DFT results

* Cu3Au-type Ni3Sn: HSE12 volume 12.4 Å³/atom; vs experiment: volume = 13.03 Å³/atom (diffraction)
* In5As4Sb (R3m): PET-OMAD-S (machine-learned potential) volume 29.5 Å³/atom
* SrIrZn (P-6m2): mBEEF volume 23.0 Å³/atom
* HfCo2B2 (I4/mmm): PBEsol volume 9.9 Å³/atom
* V2CuPd5 (I4/mmm): PBEsol volume 13.7 Å³/atom
* Sc2In2C (R-3m): MACE-MPA-0 (machine-learned potential) volume 20.4 Å³/atom
* TiSnPtS6 (R3): r²SCAN+D3(BJ) volume 20.8 Å³/atom
* Pb4SSe2Te (R3m), -1.5% (11-20) biaxial strain: PET-OMat-S (machine-learned potential) volume 30.0 Å³/atom
* K2CdSiSe4 (I-4): r²SCAN-L volume 29.8 Å³/atom
* AgCu2Al3 (P-3m1): BLYP volume 15.4 Å³/atom
* CsMgZnBO3Br2 (R3): HSE06 volume 25.4 Å³/atom
* NbCu (P2/m): SCAN+rVV10 volume 14.6 Å³/atom